Calculations on the (1 1 1) facet of monoclinic uranium nickel germanide (U2NiGe2) in #12 with DFT (r2SCAN) yield a work function Φ of 3.7 eV.

Calculations on the (11-21) surface of BaRh3Ga2 in P6/mmm with DFT (r2SCAN) yield a work function Φ of 3.6 eV.

With DFT (r2SCAN), we obtain for a (1 1 0)-oriented Heusler ErCu2In surface a work function Φ of 3.7 eV.

Calculations on a (3 1 0)-oriented orthorhombic Ca-Ir-Al compound Ca2Ir3Al9 surface in #63 with DFT (r2SCAN) yield a work function Φ of 3.5 eV.

With DFT (r2SCAN), we obtain for the (1 3 0) facet of orthorhombic calcium zinc oxide (Ca3ZnO) in #63 a work function Φ of 2.8 eV.

With DFT (r2SCAN), we obtain for a (11-24)-oriented hexagonal W-Co compound WCo3 surface in #187 a work function Φ of 4.5 eV.

With DFT (r2SCAN), we obtain for the (1 1 3) facet of tetragonal magnesium ruthenium silicide (MgRu4Si3) in #123 a work function Φ of 4.2 eV.

Calculations on the (10-11) facet of hexagonal chromium nitride (CrN2) in #194 (no spin) with DFT (r2SCAN) yield a work function Φ of 4.4 eV.

With DFT (r2SCAN), we obtain for the (101) surface of NbOsB in Pbam a work function Φ of 4.0 eV.

Calculations on a (2 0 -1)-oriented monoclinic La-Mg-Ir compound La3Mg7Ir4 surface in #12 with DFT (r2SCAN) yield a work function Φ of 3.3 eV.

Calculations on the (11-26) surface of TiNb4Mo3 in R-3m with DFT-PBEsol yield a work function Φ of 3.8 eV.

With DFT (r2SCAN), we obtain for the (1 3 1) facet of orthorhombic scandium germanide (ScGe2) in #63 a work function Φ of 4.1 eV.

Calculations on the (0 1 1) facet of orthorhombic hafnium zinc nitride (Hf3ZnN) in #63 with r²SCAN+rVV10 yield a work function Φ of 3.8 eV.

Calculations on a (1 0 0)-oriented orthorhombic Y-Mg-Pd compound YMg4Pd surface in #51 with DFT (r2SCAN) yield a work function Φ of 3.3 eV.

With DFT (r2SCAN), we obtain for the (1 0 -1) facet of monoclinic tantalum antimonide (TaSb2) in #12 a work function Φ of 4.9 eV.

When the (100) surface of Rh (Fm-3m) is measured, the work function is 5.3 eV (single crystal, (100) face, recommended value from a review of measurements). Calculations on a (1 0 0)-oriented cubic Rh surface in #225 with DFT (r2SCAN) yield a work function Φ of 5.1 eV.